First-principles data

Formula & Space group & Case & Theory & Remark & Top optical phonon [cm-1] & expt. \\
\hline
wurtzite BP & P63mc & -2.4% uniaxial strain along [0001] & PBEsol & without LO-TO splitting & 833 & unstrained BP (zinc blende, F-43m): highest zone-centre phonon 794 cm⁻¹ (300 K, Raman scattering) \\
Cs$_4$H$_4$TeS$_3$ & #8 & - & r2SCAN & without LO-TO splitting & 4271 & - \\
Cu$_5$Ge & #155 & (0001) biaxial strain, ε = +0.8% & SevenNet-0 (machine-learned potential) & without LO-TO splitting & 226 & - \\
Ga3AlN4 & R3m & +1.6% uniaxial strain along [11-20] & PBEsol & without LO-TO splitting & 759 & - \\
Ba$_2$RuAlO$_6$ & #225 & sheared by +4.5% between the [110] and [001] axes & HSE12 & not the ground state; without LO-TO splitting & 763 & - \\
YZn$_2$Al$_2$ & #139 & - & PBEsol & without LO-TO splitting & 305 & - \\
MgZr$_3$N & #47 & -3.6% (100) biaxial strain, out-of-plane dimension fixed & PBEsol & without LO-TO splitting & 682 & - \\
NaLaSn$_2$O$_6$ & #146 & in the NaLaTi$_2$O$_6$ lattice & HSE12s & without LO-TO splitting & 930 & - \\
hexagonal-diamond Ge & P63/mmc & +2% uniaxial strain along [1-100], other dimensions held & Tersoff (force field) & without LO-TO splitting & 325 & unstrained Ge (4-layer polytype, P63/mmc): highest zone-centre phonon 299 cm⁻¹ (powder, Raman) \\
BaIn$_2$ & #74 & (001) biaxial strain, ε = -1.5% & MACE-MPA-0 (machine-learned potential) & without LO-TO splitting & 132 & - \\
laitakarite (Bi$_4$Se$_3$) & - & (0001) biaxial strain, ε = +2% & GFN1-xTB (tight binding) & without LO-TO splitting & 185 & - \\
CdPtF$_6$ & #148 & - & PBEsol & without LO-TO splitting & 599 & - \\
Y$_2$Se$_3$ (yttrium sesquiselenide) & #164 & - & HSE06 & without LO-TO splitting & 206 & - \\
CaCdCu$_4$O$_6$ & #25 & (100) biaxial strain, ε = -1.5% & PBEsol & without LO-TO splitting & 617 & - \\
GeSbTe3 & R3m & -2.4% uniaxial strain along [1-100], other dimensions held & r2SCAN+rVV10 & without LO-TO splitting & 197 & - \\
HfPt$_3$ & #221 & in the VPt$_3$ lattice & optB88-vdW & without LO-TO splitting & 198 & - \\
MgZr$_3$ & #139 & (001) biaxial strain, ε = -1.5% & PBEsol & without LO-TO splitting & 281 & - \\
K$_2$PdBr$_4$ (potassium tetrabromopalladate) & #139 & - & r2SCAN & without LO-TO splitting & 245 & K2PdBr4 (P4/mmm): highest zone-centre phonon 254 cm⁻¹ (powder, far-infrared spectrum) \\
Ta$_8$AlGaGe$_2$ & #89 & +2.4% (001) biaxial strain, out-of-plane dimension fixed & PBEsol & without LO-TO splitting & 412 & - \\
PbS$_2$ (lead disulfide) & #140 & - & r2SCAN & without LO-TO splitting & 499 & - \\
Pd$_5$Cu & #123 & - & PBEsol & without LO-TO splitting & 239 & - \\
GaSbO$_4$ (gallium antimonate) & #13 & - & r2SCAN & without LO-TO splitting & 783 & - \\
Sr$_2$Au$_2$ZnSi$_5$ & #38 & +1% strain along [100], no Poisson relaxation & r2SCAN & without LO-TO splitting & 348 & - \\
PdSi2 & I4/mcm & - & HSEsol & without LO-TO splitting & 409 & - \\